3R β-In2Se3 | vdW-DF-C09 | volume: 25.2 Å³ per atom [experimental value: volume 27.85 Å³/atom (diffraction)]